{"formula": "BaTl2O4", "sg": "Cmcm", "case": "+0.5% uniaxial strain along [001]", "xc": "PET-OMAD-S (machine-learned potential)", "volume [Å³ per atom]": 15.6}
{"formula": "MgY2Zn2Cd2", "sg": "P-1", "case": "P-1 order with 43% unlike pairs", "xc": "SG4", "density of states within about 0.4 eV of the Fermi level [states/eV per atom]": 0.620}
{"formula": "Mo2VSi2", "sg": "P4/mbm", "xc": "DFT-r2SCAN", "volume [Å³ per atom]": 13.9}
{"formula": "C6H8N2O2Se", "sg": "P21/c", "xc": "HSE06+D3(BJ)", "calculated band gap [eV]": 3.86}
{"formula": "LaRhSiP", "sg": "P4/nmm", "xc": "PET-OMat-S (machine-learned potential)", "formation energy [eV per atom]": -1.21}
{"formula": "Ba3HfTi2O9", "sg": "Amm2", "case": "-0.75% biaxial strain in the (010) plane", "xc": "DFT-PBEsol", "volume [Å³ per atom]": 13.2}
{"formula": "SrYFe2O5", "sg": "P4/mmm", "xc": "DFT-r2SCAN", "volume [Å³ per atom]": 12.2}
{"formula": "WFe2Ni5", "sg": "I4/mmm", "xc": "PET-OMat-S (machine-learned potential)", "remark": "without LO-TO splitting", "highest zone-center phonon [cm⁻¹]": 281}
{"formula": "TiMnO3", "sg": "R3c", "case": "-2.4% biaxial strain in the (0001) plane", "xc": "DFT-r2SCAN", "volume [Å³ per atom]": 10.4, "experimental value": "unstrained TiMnO3 (R-3): volume 10.89 Å³/atom (diffraction)"}
{"formula": "V8W", "sg": "I4/mmm", "xc": "DFT-PBEsol", "lattice constant a [Å]": 8.948, "lattice constant c [Å]": 2.979, "density [g/cm³]": 8.235, "mean distance to the nearest neighbour [Å]": 2.544}
{"formula": "C10H10Cl2CdN6O2", "sg": "P-1", "case": "+1.2% biaxial strain in the (001) plane", "xc": "HSE06+D3", "calculated smallest direct gap [eV]": 3.991}
{"formula": "Cd2HgZnS4", "sg": "Pm", "case": "+3% biaxial strain in the (001) plane, other dimensions held", "xc": "DFT (LDA)", "electron effective mass [electron masses]": 0.09}